DFT results

Formula, Space group, observed, Theory, Remark, Formation energy from the elements [eV atom⁻¹]
CuMoF6, R-3, -, vdW-DF-C09, doubtful: it includes the strain energy of another functional's geometry, -2.22
InY2Al4N7, R3m, -, PET-MAD-S 1.6 (machine-learned potential), -, -1.23
CrMnSb2O8, Cmmm, -, DFT-r2SCAN, -, -1.90
SrO3, P-421m, -, DFT-r2SCAN, -, -1.51
Ti3Cu5, Cmmm, -, MACE-MPA-0 (machine-learned potential), -, -0.02
Ag3Sn, P63/mmc, "Ag3Sn (Pmmn): formation enthalpy = -18.8 kJ/mol, or -0.0486 eV per atom (extrapolated from measurements at 327 to 427 K, at 298 K, by electromotive force measurements)", revTPSS, -, -0.08
HgZn4S2Te3, Cm, -, LAK, doubtful: it includes the strain energy of another functional's geometry, -0.60
SrCu2O3, Pmmn, -, DFT-HSE06, doubtful: it includes the strain energy of another functional's geometry, -1.29
PdPtNiSi3, Pmm2, -, optB88-vdW, doubtful: it includes the strain energy of another functional's geometry, -0.22
LaAu7O12, Im-3, -, MACE-MPA-0 (machine-learned potential), -, -0.57
YScAl4, Pmma, -, SevenNet-l3i5 (machine-learned potential), -, -0.53
BeHgSnSe4, I-4, -, DFT-PBEsol, -, -0.40
Pd6InGe, Fmmm, -, DFT-r2SCAN, -, -0.31
BaSrYTaO6, I-4, -, DFT-PBEsol, -, -3.26
YGaSiGe, P4/mmm, -, r2SCAN+SOC, -, -0.36
Ge6SnTe8, R-3, -, r2SCAN+rVV10, -, -0.01
MnRhNiAl, Pmmm, -, DFT-r2SCAN, -, -0.66
Ca2ZnTe3, Immm, -, DFT-r2SCAN, -, -1.27
NaCa2GaO4, I-42m, -, DFT-HSE06, -, -2.41
AlB3NP3, Pm, -, MACE-MPA-0 (machine-learned potential), -, -0.24
Y3Ru2In, P4/mmm, -, DFT-PBEsol, -, -0.39
NbSn2S6, R-3, -, PET-OMAD-S (machine-learned potential), doubtful: it includes the strain energy of another functional's geometry, -0.60
InGa2NAs2, P3m1, -, DFT-PBEsol, -, 0.02
rock-salt LaSb, Fm-3m, formation enthalpy = -70.8 kcal/mol (NaCl type), BLYP, -, -1.35
Mn3Fe9Co2Ni, Cm, -, DFT-PBEsol, doubtful, 0.04
GeSi8C, R3m, -, r2SCAN+SOC, -, 0.20
ordered CuGa0.5Al0.5OSe, C2, -, DFT-HSE06, doubtful: it includes the strain energy of another functional's geometry, -1.10
ZrTa3Si3Ge, Pm, -, revTPSS, doubtful: it includes the strain energy of another functional's geometry, -0.56
Ru2HfVN4, R3m, -, WC, doubtful: it includes the strain energy of another functional's geometry, -0.73
Pt3B2, Imma, -, DFT-PBEsol, -, -0.12
IrO2, P42/mnm, formation enthalpy = -249.4 kJ/mol, r2SCAN+rVV10, doubtful: it includes the strain energy of another functional's geometry, -0.99
La2HfRh4Ge3, P-4m2, -, MACE-MPA-0 (machine-learned potential), -, -0.92